HfPdGa (P-62c, #190) by PBE => bulk modulus 144 GPa
Li2Ni3RuO8 (R-3, #148) by r2SCAN+U => largest atomic moment 1.52 μB, magnetisation 0.33 T, lead of parallel spins over the best other order -1.4 meV per magnetic atom
K2VAsO5 (Pm, #6) by r2SCAN => density 3.09 g/cm³, energy above competing phases 19 meV/atom, cohesive energy 4.75 eV/atom
Sc3SnC (Pm-3m) by PBE => net magnetic moment 0.00 μB/atom
Rb2AgInCl6 double perovskite (Fm-3m, #225) by HSEsol => volume 27.4 Å³/atom
Ag2RuO2(AsO4) (C2/m, #12) by r2SCAN => formation energy -0.85 eV/atom
FePtSb4 (P2/m, #10) by r2SCAN => largest atomic moment 1.58 μB, magnetisation 0.00 T, size of the spin polarisation at Fermi level 0.0 %, lead of parallel spins over the best other order -16 meV per magnetic atom
NaH (sodium hydride) (F-43m, #216) by PBE => volume 17.8 Å³/atom; vs observed: NaH (Fm-3m): volume = 14.53 Å³/atom (diffraction)
AgMnF5 (P-1) by r2SCAN+U => net magnetic moment 0.43 μB/atom
VCrAs2 (Pmn2_1, #31), double counting: fixed, kelvin: 600 by PBEsol+DMFT at 600 K with a fixed double counting => magnetic ions' share of the states at the poorer edge of the gap by DMFT, taken as 0 if there is no gap or a wide band sets it 0.0 %
Pb2MnF6 (Imm2, #44) by r2SCAN+U => net magnetic moment 0.00 μB/atom
Hg2PtI6 (P-1, #2), gap: HSE06, wavelength: 589, thickness: 500 by an independent-particle absorption spectrum (r2SCAN, shifted to HSE06's gap) => computed height of the onset of absorption above the band gap 0.37 eV, refractive index at 589 nm 2.89, birefringence at 589 nm 0.430
Sr2NbMoO6 (I4/m, #87) by r2SCAN+rVV10 => volume 12.9 Å³/atom
Eu2SeF2 (I4/mmm) by r2SCAN => density 7.00 g/cm³, energy above competing phases 45 meV/atom, cohesive energy 5.07 eV/atom
Na2Bi2V3F17 (P-1, #2) by r2SCAN+rVV10 => volume 13.9 Å³/atom
RbCON4H (P-1, #2) by r2SCAN => net magnetic moment 0.00 μB/atom